Computed values

## inverse Heusler Mn2CoGe in F-43m, +3.6% uniaxial strain along [110]
DFT (PBEsol) results
remark: doubtful
magnetization M: 0.75 μB per atom
experiment: unstrained Mn2CoGe (F-43m): saturation moment per atom = 0.7475 μB (polycrystal, 5 K, SQUID)

## C11b Cr2Al in I4/mmm, +2% uniaxial strain along [100], other dimensions held
DFT (r2SCAN) results
remark: doubtful
strain energy: 5.542 meV atom⁻¹

## Cr₄CN in I-4m2
RPA@r²SCAN results
formation enthalpy: -0.18 eV/atom

## dimanganese nitride in Pnnm, ε_biax = -1% in the (001) plane
DFT (r2SCAN) results
magnetization M: 1.66 μB per atom

## AlGa₂N₂P in Imm2
DFT (r2SCAN) results
volume per atom: 13.7 A^3/atom

## Mn₂Fe₃Pd₃ in R-3m
PET-OMat-S (machine-learned potential) results
remark: not the ground state
G_Hill: 49.83 GPa
isotropic Young's modulus in the Voigt–Reuss–Hill (VRH) scheme: 131.3 GPa
second-order elastic constant C11: 202.8 GPa
second-order elastic constant C12: 88.00 GPa
second-order elastic constant C13: 58.38 GPa
second-order elastic constant C33: 262.6 GPa

## PbMgSSe in R3m, R3m site ordering, fraction of unlike pairs = 25%
SevenNet-0 (machine-learned potential) results
formation enthalpy: -0.89 eV/atom

## n-butane (C₄H₁₀), at p = 2 GPa
HSE06+D3 results
volume per atom: 6.6 A^3/atom

## La6CuAgAl6Si4 in P-62m
DFT (PBEsol) results
N(E) within ~0.4 eV of EF: 0.477 states/eV per atom

## MgPb₄SSe₄ in I4/m, ε_biax = -1% in the (001) plane
DFT (r2SCAN) results
electron band mass: 0.22 m₀

## YTiTa₂O₈ in P2
SevenNet-0 (machine-learned potential) results
remark: without LO-TO splitting
highest phonon wavenumber at q = 0 (without LO–TO splitting): 701 cm^-1

## Ti₂GaC in R3m
PET-OMAD-S (machine-learned potential) results
lowest optical phonon frequency at Γ (imaginary shown as negative): 110.6 cm^-1